[OFR2] UIr3B2 [P6/mmm], +1.5% uniaxial strain along [0001]: volume = 13.5 Å³/atom; vs observed: unstrained UIr3B2 (P6/mmm): volume = 13.24 Å³/atom (diffraction)
[PBEsol] orthorhombic La4SSe5 [Immm]: volume = 30.3 Å³/atom
[r2SCAN] orthorhombic LuAlC [Cmcm]: volume = 15.3 Å³/atom
[r2SCAN] BeAu2SiTe4 [I-42m]: volume = 27.7 Å³/atom
[SevenNet-l3i5 (machine-learned potential)] orthorhombic Ni2Cu3 [Immm]: volume = 11.2 Å³/atom
[PBEsol] FeGa2Al6 [P-62m], spins parallel: volume = 15.4 Å³/atom
[rev-vdW-DF2] monoclinic WMoSSe3 [P2_1/m], at 1 GPa: volume = 19.5 Å³/atom
[HISS+SOC] Y4PdNi2Zn [R-3m]: volume = 20.8 Å³/atom